Simulation summary

brannerite UTi₂O₆ was studied in GGA-PBEsol, where its volume equals 12.1 Å³ per atom. When it is measured, the volume is 12.45 Å³/atom (diffraction).

a (0 0 1)-oriented Au₅Ag₂ surface (space group C2/c, No. 15) (3.7 Å thick layer) was studied in HSE (remark: doubtful: it includes the strain energy of another functional's geometry), where its surface energy σ equals 0.97 J/m^2.

Within r²SCAN, a neutral Pd vacancy in Pd₆Ga₈Al (space group R-3, No. 148) (30-atom supercell, referenced to the pure elements) is found to have a ΔE_f of 1.86 eV.

a (10-10)-oriented In₆N₃PAs₂ surface (space group P31m, No. 157) (11.5 Å thick layer) was studied in N12, where its E_vac − E_CBM equals 4.23 eV.

Ca₂CdN₂ (space group I4/mmm, No. 139) was studied in GGA-PBEsol (remark: doubtful: the gap is so narrow that the bands may be crossed or inverted), where its theoretical bandgap energy equals 0.02 eV.

Within HSEsol, a two-dimensional structure of WReS₄ (space group Pmmn, No. 59) (number of layers: 2) is found to have a near-Fermi-level density of states (DOS, window half-width ≈ 0.2 eV) of 0.340 states/eV per atom.

a (0 1 0)-oriented Mg₂Rh₃In surface (space group Cmmm, No. 65) (13.2 Å thick layer) was studied in r²SCAN, where its surface energy σ equals 1.81 J/m^2.

TiNb₃Mo₄ (space group Pmmm, No. 47) was studied in r²SCAN+SOC, where its near-Fermi-level density of states (DOS, window half-width ≈ 0.4 eV) equals 0.934 states/eV per atom.

Within PBEsol+DMFT, Hf4MoWPb2 (space group P4/mmm) is found to have a maximum dynamically screened moment of a d shell in the paramagnetic state of 0.047 μ_B, a largest instantaneous d-shell magnetic moment of 1.653 μ_B and a mass enhancement m*/m of 1.016.

A neutral Cs vacancy in CsNaHgTe₂ (space group C2/m, No. 12) (supercell of 30 atoms) was studied in GGA-PBEsol (remark: doubtful: the moment doesn't fit the electron count, so bands are partly filled on this k-mesh), where its net μ_spin per cell equals 0.830 μ_B and its largest local spin magnetic moment μ_spin equals 0.071 μ_B.

a (1 1 0)-oriented PtAg₂Cu₃ surface (space group Pmmm, No. 47) (4.4 Å thick layer) was studied in GGA-PBEsol, where its WF equals 5.04 eV.

A neutral Fe-on-Ru antisite in RuFe2Al3 (space group P4/mmm) (24-atom cell, from the pure elements) was studied in r²SCAN, where its ΔE_f equals 1.17 eV.

a (1 1 0)-oriented SrCaZnAs₂ surface (space group Cmc2₁, No. 36) (8.2 Å thick layer) was studied in r²SCAN, where its surface energy σ equals 0.98 J/m^2.

Re incorporated on the Al sublattice in A15 triniobium aluminide (site fraction 1/8) was studied in HSE, where its near-Fermi-level density of states (DOS, window half-width ≈ 0.4 eV) equals 0.886 states/eV per atom.

Within GGA-PBEsol, a (1 1 0)-oriented Rb₂Co₂NiS₄ surface (space group Fmmm, No. 69) (9.8 Å thick layer) is found to have a total magnetic moment per atom of 0.33 μB/atom.

Within MACE-MPA-0 (machine-learned potential), Mg substituting for In in In4PAsSb2 (space group I-42m) (1 in 16) is found to have a substitution energy E_sub of -0.51 eV.